Simulation summary

compound; space group; method; result; observed
Ga1 Lu1 O3; P63cm; a search for surface states (r2SCAN); "computed energy depth to which empty surface states extend into the bandgap 0.00 eV; computed in-gap extent of occupied surface states above the bulk VBM 0.15 eV; computed total extent of surface states into the band gap 0.15 eV"; -
NaHgGe; P21/c; r2SCAN; net spin moment 0.00 μB/atom; -
KSn(C2O4)F; P21/c; r2SCAN+rVV10; cell volume per atom 14.3 A^3/atom; volume = 15.36 Å³/atom (273 K, diffraction)
In1 Na1 S2; R-3m; r2SCAN; "density ρ 3.99 g/cm3; ΔE vs. competing phases -72 meV per atom; atomisation energy per atom 3.45 eV atom⁻¹"; -